crystal & space group & system & theory & remark & valence band maximum below the vacuum level [eV] & measured \\
\hline
ordered In$_{0.5}$Ga$_{0.5}$S & No. 160 & ultrathin sheet, 4L & HSE06@PBE & doubtful & 5.55 & - \\
SrZn2N2 & P-3m1 & (11-20) surface, 7.1 Å film & DFT (LDA) & - & 3.73 & - \\
orthorhombic GeSe & - & ultrathin sheet, 2L & DFT-r2SCAN & - & 4.69 & GeSe (orthorhombic layered, Pnma): ionisation energy 5.48 eV (XPS) \\
HfSn3Se8 & - & sheet & DFT-r2SCAN & - & 6.30 & - \\
ordered ZnS$_{0.5}$Te$_{0.5}$ & No. 160 & (11-20)-oriented surface, 6.1 Å thin film & HSE06@PBE & - & 6.06 & - \\
As$_{2}$Ga$_{2}$InSb & No. 156 & (11-20)-oriented surface, 6.4 Å thin film & DFT-r2SCAN & - & 5.10 & - \\
gallium oxide (Ga$_{2}$O$_{3}$) & - & (100) surface slab, approx. thickness 12 Å, Al instead of the outermost Ga & DFT-PBEsol & - & 6.78 & - \\
wurtzite CdSe & - & (10-10)-oriented surface, 7.4 Å thin film & DFT-PBEsol & - & 5.70 & CdSe (P63mc): ionisation energy 6.65 eV \\
potassium manganese sulfide (KMnS$_{2}$) & No. 15 & (001)-oriented surface, 4.9 Å thin film & revPBE & - & 3.61 & - \\
chalcopyrite AlCuS$_{2}$ & - & (110)-oriented surface, 3.7 Å thin film & DFT-PBEsol & - & 5.93 & - \\
ordered Zr$_{0.5}$Ti$_{0.5}$O$_{2}$ & No. 12 & (100)-oriented surface, 12.2 Å thin film & DFT-PBEsol & - & 7.19 & - \\
Mo2Te3S & Cm & sheet, 1 layer & r2SCAN+rVV10 & doubtful & 4.91 & - \\